LDA run on MgGe2O5 (C2/c, monoclinic), Al on the Ge site (Al_Ge) (4-fold site), 1 in 8 (remark: doubtful) finished: net spin moment of the cell = 0.347 μB, largest spin moment on one atom = 0.074 μB
EV93 run on BaCuGa2(001) slab (Cmcm, orthorhombic), 10.6 Å film finished: work function = 2.52 eV
PET-MAD-S 1.6 (machine-learned potential) run on Cr3Si-type Nb3Al finished: formation energy = -0.23 eV per atom [experimental value: formation enthalpy -77 kJ/mol (powder, 298 K, Knudsen effusion vapour pressure)]
LDA run on TiFeSi(010) slab (Pnma, orthorhombic), 9.7 Å film finished: net magnetic moment = 0.10 μB per atom